Simulation summary

formula, symmetry, case, method, volume [Å³ per atom], measured
La2AsTe, R-3m, -0.5% biaxial strain in the (11-20) plane, PET-OMat-S (machine-learned potential), 31.6, -
CaMg, Cmmm, -, MEAM (force field), 30.4, -
Pd₄AuIn, C2/m, at 6 GPa, r2SCAN, 15.5, -
YTaC2, R-3m, -, TM, 13.0, -
germanium monophosphide, C2/m, -, HSE06+D3(BJ), 20.6, -
ThCr2Si2-type SrCo2Si2, I4/mmm, -, HSE06, 16.3, -
CaCuPtSi₂, I-4m2, -1.2% biaxial strain in the (001) plane, PBEsol, 16.3, -
Au₂Al, Fm-3m, -, r2SCAN-L, 18.7, -
KHClI, Pm, at 8 GPa, PET-OMat-S (machine-learned potential), 22.8, -
α-yttrium sulfofluoride, P4/nmm, -, rev-vdW-DF2, 16.1, YSF (P63/mmc): volume 19.88 Å³/atom (diffraction)
HfTi₂Fe₃Al₆, Imm2, -, r2SCAN, 13.8, -
VTiSiC3, P3m1, -, PBEsol, 11.4, -
InGa₃Sb₃As, P3m1, -, r2SCAN, 28.9, -
AgZn₃InS₅, P1, at 2 GPa, PET-OMat-S (machine-learned potential), 21.4, -
BaBe2As2, I4/mmm, -, MACE-MPA-0 (machine-learned potential), 20.4, -
CdIr₂Sn₂, P-3m1, -, r2SCAN, 19.4, -
VNb5N6, R32, -, OFR2, 10.4, -
ZrIr₂Zn, P4/mmm, +0.75% biaxial strain in the (110) plane, PBEsol, 15.4, -
Ba₃SrNb₂O₉, P-3m1, -, PBEsol, 15.5, Ba3SrNb2O9 (P63/mmc): volume 16.33 Å³/atom (diffraction)
cesium bisulfide, P2₁/m, -, HSE12, 31.7, -
Mg₂AuAlTe₄, I-42m, -, PBEsol+D3(BJ), 30.2, -
Sc2Co, I4/mcm, -, HSE06, 18.5, volume 19.04 Å³/atom (diffraction)
CoPd₇, I4/mmm, -, HSE06, 14.8, -
TaNb2Sb3, I41md, -, mBEEF, 20.4, -
CsLuSeTe, R3m, -, r2SCAN, 34.9, -
Co₂Al₂Si, P-3m1, +1% uniaxial strain along [0001], PBEsol, 12.7, -
Ta3WSi2, Fmm2, -, r2SCAN, 15.6, -
CuCd₂InS₄, I-42m, -, PBEsol, 22.6, -
gallium orthotantalate, Cmmm, -, r2SCAN, 10.9, -
lithium triniobate, C2/c, -, PBEsol, 11.4, LiNb3O8 (P21/c): volume 11.39 Å³/atom (diffraction)
AgHg₂Cu₃, P-3m1, -, HSE06, 16.0, -
HfMo₅, P4/mmm, -, PET-OMat-S (machine-learned potential), 16.5, -